crystal & symmetry & system & method & remark & result & experiment \\
\hline
ordered MoSe1.25Te0.75 & P3m1 & - & optB86b-vdW & - & conduction-band effective mass 0.74 m_e & - \\
MgZnAl & Cmcm & - & r2SCAN+D3(BJ) & doubtful: it includes the strain energy of another functional's geometry & enthalpy of formation -0.01 eV atom⁻¹ & - \\
BaAg5 & F-43m & - & DFT (PBEsol) & - & V/N 20.9 Å^3/atom & BaAg5 (P6/mmm): volume 21.94 Å³/atom (diffraction) \\
Mo4SnPN2 & P-6m2 & - & r2SCAN meta-GGA & - & D_calc 8.332 g cm⁻³; average nearest-neighbor distance 2.281 angstrom; a-axis lattice constant 3.303 angstrom; c-axis lattice parameter 11.84 angstrom; mean Mo-site bond distance (CN = 3) 2.200 angstrom & - \\
SrAs2O6 & C2/m & - & r2SCAN+D3(BJ)-ATM & - & V/N 12.7 Å^3/atom & - \\
Ta3WCo2 & Fmm2 & (001) biaxial strain, ε = -0.75% & r2SCAN+rVV10 & - & V/N 14.7 Å^3/atom & - \\
Rh4As4SO3 & Cm & - & HISS & - & calculated direct gap Eg,dir 1.813 eV & - \\
ordered Al0.75Ga0.25O & P1 & [001] axis strained uniaxially by -1.2% & r2SCAN+D3(BJ) & - & mean high-frequency relative permittivity 3.877; isotropically averaged refractive index n(λ → ∞) 1.969 & - \\
Y3CuPbS7 & P6_3 & - & PET-MAD-S 1.6 (machine-learned potential) & - & V/N 21.7 Å^3/atom & - \\
COSe & R3m & - & PBEsol+D3 & doubtful: it relaxed to a cell whose proportions differ from the given one's by over 8% & calculated direct gap Eg,dir 3.582 eV & - \\
ordered ZrTiGe0.5Si0.5 & P4mm & (001) biaxial strain, ε = +2% & PET-OMat-S (machine-learned potential) & without LO-TO splitting & maximum zone-center phonon frequency (no LO-TO splitting) 323 cm-1 & - \\
SbSeBr & P6_3mc & - & r2SCAN+D3(BJ) & - & V/N 29.9 Å^3/atom & - \\
LiSrP & P-6m2 & - & mBJ & - & calculated band gap 1.81 eV & - \\
ZnSiAs2 & R3m & - & PBEsol+D3(BJ) & - & calculated band gap 0.00 eV & ZnSiAs2 (chalcopyrite, I-42d): band gap 1.7 eV (300 K, direct) \\
PtHgF6 & R-3 & - & DFT (PBEsol) & - & V/N 14.3 Å^3/atom & - \\
VMoSe2Te2 & P-6m2 & - & rev-vdW-DF2 & - & enthalpy of formation -0.45 eV atom⁻¹ & - \\
TiSiC2 & P3m1 & at 3 gigapascals & DD-r2SCANH & - & calculated band gap 1.55 eV & - \\
CaSn2As & P4/mmm & - & SOGGA & - & V/N 23.6 Å^3/atom & - \\
Pb2SnSSe2 & P-3m1 & +2% biaxial strain in the (10-10) plane & PET-MAD-S 1.6 (machine-learned potential) & without LO-TO splitting & maximum zone-center phonon frequency (no LO-TO splitting) 189 cm-1 & - \\
HfZrCo2Zn & Imm2 & [010] axis strained uniaxially by +0.75% & MACE-MPA-0 (machine-learned potential) & - & softest optical mode frequency at q = 0 (negative if unstable) 107.0 cm-1 & - \\
Mo2CuRh & P4/mmm & - & r2SCAN meta-GGA & - & V/N 14.0 Å^3/atom & - \\
K2CaIBr3 & Cm & [010] axis strained uniaxially by +2% & r2SCAN meta-GGA & - & a-axis lattice constant 13.71 angstrom; length of lattice vector b 4.433 angstrom; c-axis lattice parameter 9.318 angstrom; D_calc 3.246 g cm⁻³; average nearest-neighbor distance 3.060 angstrom; shortest I nearest-neighbour distance 3.106 angstrom & - \\
HgTlInSnI4 & Cm & - & MACE-MPA-0 (machine-learned potential) & - & transverse elastic wave velocity in the polycrystal 0.882 km/s; Debye temperature from elastic wave velocities 83.46 K & - \\
KRbMg3GeP4 & P2 & - & DFT (PBEsol) & doubtful & mean high-frequency relative permittivity 6.994; isotropically averaged refractive index n(λ → ∞) 2.645 & - \\
Ta2RuCN2 & Pm & - & HSE03+SOC & - & DOS within ~0.2 eV of EF 0.342 states/eV per atom & - \\
Ru3CuAl2 & P4/mmm & - & DFT (PBEsol) & - & single-crystal elastic constant C33 306.6 GPa; single-crystal elastic constant C44 154.8 GPa; intraband plasma frequency ωp (isotropic average) 6.055 eV; in-plane Drude plasma frequency 6.550 eV; Drude plasma frequency for light polarized along c 4.917 eV; ⟨ρλ⟩ (orientational average) 6.030 10⁻¹⁶ Ω m² & - \\
YNi2GeP & I4mm & - & HSE06 hybrid DFT & - & enthalpy of formation -0.97 eV atom⁻¹ & - \\
HfTaO4 & I41md & on the lattice of HfVO4 & r2SCAN meta-GGA & - & average nearest-neighbor distance 1.983 angstrom; mean Ta-site bond distance (CN = 6) 1.979 angstrom & - \\
ordered Cd0.25Zn0.25Hg0.5S0.25Te0.75 & Amm2 & (001) in-plane biaxial strain of -2.4%, no out-of-plane cell relaxation & Stillinger-Weber (force field) & - & softest optical mode frequency at q = 0 (negative if unstable) 44.81 cm-1 & - \\
ZrAgIn & F-43m & - & HSE06 hybrid DFT & doubtful: the gap is so narrow that the bands may be crossed or inverted & calculated band gap 0.12 eV & - \\
HfZr2GeO8 & I-42m & - & AM05 & - & V/N 10.8 Å^3/atom & - \\
FeCo2PdN & P4/mmm & - & DFT (PBEsol) & - & DOS within ~0.2 eV of EF 0.913 states/eV per atom; spin polarization P close to the Fermi level -60.94 %; largest local magnetic moment (spin contribution) 2.508 μB & - \\